Th2Zn17-type Y₂Co₁₇ by DFT-PBE → volume 13 Å³ per atom
LiVSi2O6 (Pbcn) by r2SCAN+U → volume 10 Å³ per atom; vs expt.: LiVSi2O6 (C2/c): volume = 10.33 Å³/atom (diffraction)
Ba₃VTe₄Br (I4/mcm) by DFT-PBE → ΔEf -1.4 eV per atom
Na₂CdO₂ (I4₁/acd) by DFT (r2SCAN) → crystal density 4.46 g cm⁻³, ΔE vs. competing phases 376 meV atom⁻¹, atomization energy per atom 2.75 eV per atom
TeSeO₃ (Pnma) by hybrid DFT (HSE06) → calculated energy band gap 1.6 eV
CoCr₅O₉ (P1̄) by r2SCANh → calculated energy band gap 3.2 eV
UO₂ (Immm) by DFT (r2SCAN) → ΔEf -3.7 eV per atom; vs expt.: UO2 (CaF2 type, Fm-3m): formation enthalpy = -1084 kJ/mol (298 K)
KCoN (Pnma) by DFT (r2SCAN) → ΔEf 0.1 eV per atom
IrB2 (Fm-3m) by DFT (r2SCAN) → volume 11 Å³ per atom
TlBr (I4₁md) by rev-vdW-DF2 → calculated energy band gap 2.5 eV; vs expt.: TlBr (CsCl type, Pm-3m): band gap = 2.68 eV (indirect)
Na₂BeSi₅O₁₂ (C2) by DFT (r2SCAN) → net spin moment 0.0 Bohr magnetons per atom
RbTbS₂ (R3̄m) by r2SCAN+rVV10 (remark: 4f levels left out) → calculated energy band gap 2.6 eV
Pt₃VO₈ (C2/m) by DFT (r2SCAN) → volume 11 Å³ per atom
LiCoO₂ (C2) by DFT (r2SCAN) (remark: the magnetic order is undecided) → net spin moment 0.2 Bohr magnetons per atom
Cs₂Rh₃Nb₃Te₁₂ (Pm) by r2SCAN+rVV10 → calculated energy band gap 0.2 eV
HgWO4 (C2/c) by r2SCAN+rVV10 → ΔEf -1.7 eV per atom; vs expt.: formation enthalpy = -937 kJ/mol (298 K)